Compound & Symmetry & Case & Method & Remark & Result & experiment \\
\hline
FePd$_{2}$Pt & F$\bar{4}$3m, cubic & - & r2SCAN & - & magnetic moment per atom 1.04 μB per atom & - \\
MgSb$_{2}$ & P2$_{1}$/m, monoclinic & - & PBEsol & - & density of electronic states g(E) within roughly 0.2 eV on either side of the Fermi level 0.330 states/eV per atom & - \\
chromous iodide & P2$_{1}$, monoclinic & -3% uniaxial strain along [100] & TPSS & - & maximum spin magnetic moment on a single atom 3.668 Bohr magnetons & unstrained CrI2 (Cmc21): ordered moment 2.95 μB (for Cr, 8 K, time-of-flight neutron powder diffraction) \\
Al$_{6}$TaTi & P4/mmm, tetragonal & +1% biaxial strain in the (001) plane & PET-MAD-S 1.6 (machine-learned potential) & - & strain-induced change in total energy 2.656 meV/atom; average in-plane normal stress (+ tensile, − compressive) 2.662 GPa & - \\
HfSi$_{4}$V$_{3}$ & Pmm2, orthorhombic & +2% biaxial strain in the (100) plane & PBEsol & - & density of electronic states g(E) within roughly 0.2 eV on either side of the Fermi level 0.654 states/eV per atom & - \\
β-brass (CuZn) & Pm-3m & - & AM05 & - & density of electronic states g(E) within roughly 0.2 eV on either side of the Fermi level 0.243 states/eV per atom; Fermi velocity averaged over the Fermi surface 13.53 10⁵ m/s & - \\
Ba2ZrTiO6 & Fm-3m & started as R3m & AM05 & - & formation energy from the elements -3.35 eV/atom & - \\
Al$_{4}$AsP$_{2}$Sb & Pmm2, orthorhombic & at 1.5 GPa & PBE+D3 & - & effective mass of electrons 0.27 m₀ & - \\
Bi$_{2}$NiO$_{6}$Sn & Cm, monoclinic & - & HSE06 & not the ground state & maximum spin magnetic moment on a single atom 1.706 Bohr magnetons & - \\
Ge$_{2}$HfSi$_{6}$W$_{3}$ & Cm, monoclinic & - & PBEsol & - & density of electronic states g(E) within roughly 0.4 eV on either side of the Fermi level 0.250 states/eV per atom & - \\
Cl$_{8}$HfSn & P2, monoclinic & -3% uniaxial strain along [100] & PBE & doubtful & effective mass of electrons 3.45 m₀ & - \\
GeSiW & Cm, monoclinic & +1% uniaxial strain along [010] & r2SCAN & - & cell volume per atom 14.3 Å³/atom & - \\
rocksalt aluminium nitride & - & - & WC & without LO-TO splitting & maximum zone-center phonon frequency (no LO-TO splitting) 470 cm^-1 & AlN (F-43m): highest zone-centre phonon 646 cm⁻¹ (film, infrared spectroscopic ellipsometry) \\
N$_{2}$O$_{3}$Ti$_{3}$ & Cm, monoclinic & +1% biaxial strain in the (010) plane & r2SCAN & - & unit cell dimension a 9.802 Å; b lattice parameter 3.800 Å; lattice constant c 9.943 Å; crystallographic density D$_{x}$ 3.939 g/cc; ⟨d$_{NN}$⟩ 1.941 Å; shortest N–neighbor distance in the first coordination shell 1.968 Å & - \\
As$_{4}$Sn$_{3}$ & P$\bar{4}$3m, cubic & - & LDA & - & crystallographic density D$_{x}$ 5.940 g/cc; ⟨d$_{NN}$⟩ 2.627 Å; unit cell dimension a 5.681 Å; mean Sn-site bond distance (CN = 4) 2.627 Å & - \\
AlHf & P$\bar{6}$m2, hexagonal & +1% uniaxial strain along [1-100] & vdW-DF-cx & - & density of electronic states g(E) within roughly 0.2 eV on either side of the Fermi level 1.087 states/eV per atom; Fermi velocity averaged over the Fermi surface 3.737 10⁵ m/s; strain-induced change in total energy 0.329 meV/atom; axial stress under uniaxial loading (tensile positive) 0.614 GPa & - \\
BaSeTe & Fmmm, orthorhombic & - & HSE06@PBE & - & calculated direct gap E$_{g}$,dir 1.856 eV & - \\
IrAgCu & P3m1 & - & r2SCAN & - & density of electronic states g(E) within roughly 0.2 eV on either side of the Fermi level 0.699 states/eV per atom & - \\
B1 sodium fluoride & - & +1.5% biaxial strain in the (111) plane & HSEsol & - & calculated direct gap E$_{g}$,dir 8.237 eV & unstrained NaF (Fm-3m): band gap 11.5 eV \\
CrCu$_{6}$F$_{18}$Mn$_{2}$ & P$\bar{3}$m1, trigonal & - & r2SCAN & - & maximum spin magnetic moment on a single atom 4.480 Bohr magnetons & - \\
pyrite-type palladium diarsenide & - & - & PBE & - & lowest Γ-point phonon frequency excluding acoustic modes (imaginary reported as negative) 87.08 cm^-1 & - \\
Al$_{5}$CoPt & Cm, monoclinic & - & PBE & doubtful: it includes the strain energy of another functional's geometry & formation energy from the elements -0.35 eV/atom & - \\
N$_{2}$TiZr & R$\bar{3}$m, rhombohedral & -1.5% biaxial strain in the (0001) plane & PBEsol & - & relative change in the (0001) interplanar spacing 1.201 % & - \\
CGa$_{2}$S & P3m1, trigonal & +2% biaxial strain in the (0001) plane & PBE & - & lowest Γ-point phonon frequency excluding acoustic modes (imaginary reported as negative) 98.80 cm^-1 & - \\